DFT results

GGA-PBEsol gives GeSi5N8 (No. 82) (+2% biaxial strain in (110), no Poisson relaxation) a calculated smallest direct gap of 3.397 eV.

GGA-PBEsol gives TiTaHfCo9 (P4mm) a volume of 11.5 Å³/atom.

Measurements on BP (zinc blende, F-43m) find a bulk modulus of 173 GPa (elastic measurements). rev-vdW-DF2 gives BP (No. 187) a bulk modulus of 71 GPa.

GGA-PBE predicts that Al2O3 (No. 160) (+1.6% axial strain in the [0001] direction) has a mean transverse strain of -0.238 %.

LDA gives In3P2Sb (I-4m2) a volume of 27.3 Å³/atom.

SCAN gives HfTi3O8 (No. 6) (+2% equibiaxial strain in (001)) a calculated smallest direct gap of 3.419 eV.

GGA-PBE gives NiCu2Al (No. 216) a lowest optical phonon at the zone centre (negative if imaginary) of 164.1 cm⁻¹.

r2SCAN+D3(BJ) gives CdI2-type HfS2 a calculated smallest direct gap of 2.222 eV.

rVV10 predicts that ZrPtSe4 (P2/m) has a bulk modulus of 38 GPa.

In experiments on GeS2 (I-42d), the volume is 22.88 Å³/atom (diffraction). LDA gives GeS2 (No. 194) a volume of 17.4 Å³/atom.

HSE06@PBE gives Ca3SO6 (No. 11) a calculated smallest direct gap of 5.335 eV.

LAK predicts that SrPd2As2 (I4/mmm) has a density of states within about 0.2 eV of the Fermi level of 0.391 states/eV per atom.

GGA-PBEsol predicts that MnAg2Sn (Fm-3m) (on the lattice of MnRh2Sn) has a density of states within about 0.2 eV of the Fermi level of 0.384 states/eV per atom, a mean Fermi velocity of 6.446 10⁵ m/s, a spin polarisation near the Fermi level of -35.98 % and a largest spin moment on one atom of 3.545 μB.

GGA-PBEsol predicts that LiInO2 (I41/amd) (+2% uniaxial strain along [001]) has a lowest optical phonon at the zone centre (negative if imaginary) of 123.4 cm⁻¹.

GGA-PBE predicts that KAgO (No. 216) (remark: without LO-TO splitting) has a highest zone-center phonon frequency of 226 cm-1.

MACE-MPA-0 (machine-learned potential) gives Co2InSb (No. 4) (4 GPa) a volume of 15.3 Å³/atom.